r2SCAN predicts that YGaAl in P-6m2 has a D_calc of 4.80 g/cm3, a decomposition energy (negative if stable) of 19 meV atom⁻¹, an E_coh per atom of 4.17 eV atom⁻¹ and a density of states at the Fermi energy of 0.40 per eV per atom.
anisotropic Eliashberg theory in r2SCAN gives Cr2BeSiB2 in Amm2 an anisotropic Eliashberg T_c (r2SCAN) of 0.0 K.
HSE06 gives monoclinic Bi(OH)Te·2H2O in Cm, #8 a calculated E_g (direct) of 1.97 eV.
MS2 predicts that monoclinic SrYAlTiO6 in Pc, #7 has a D_calc of 5.27 g/cm3.
r2SCAN gives cubic Ce4PdGa12 in Im-3m, #229 an E_f of -0.64 eV atom⁻¹.
r2SCAN+U predicts that orthorhombic NiMnPt2O6 in Cmmm, #65 has an E_f of -1.09 eV atom⁻¹.
Experimentally, NaNbO3 (Pbcm) has a smallest direct gap of 4.45 eV (295 K, spectroscopic ellipsometry). Experimentally, NaNbO3 (lueshite, Pbcm) has a density of 4.44 g/cm³. r2SCANh predicts that NaNbO3 in R3c has a calculated E_g (direct) of 4.19 eV, a D_calc of 4.58 g/cm3 and a decomposition energy (negative if stable) of -51 meV atom⁻¹.
r2SCAN+rVV10 predicts that cubic Bi3Sb in Im-3m, #229 has a cell volume per atom of 32.7 Å3/atom.